First-principles data

According to r2SCAN0, orthorhombic CsVO<sub>3</sub> (Pbcm) has a V/N of 19 A^3/atom. Measurements on it find a volume of 19.11 Å³/atom (diffraction).

According to revPBE+D3, Zn3In2S6 (P3m1) has a V/N of 21 A^3/atom. When it is measured, the volume is 22.29 Å³/atom (diffraction).

At the HSE06+D3 level, spinel ZnCr<sub>2</sub>O<sub>4</sub> shows a V/N of 10 A^3/atom. As measured, it has a volume of 10.32 Å³/atom (298 K, diffraction).

According to PBE+U, half-Heusler TiCoSb (F-43m) has a V/N of 17 A^3/atom.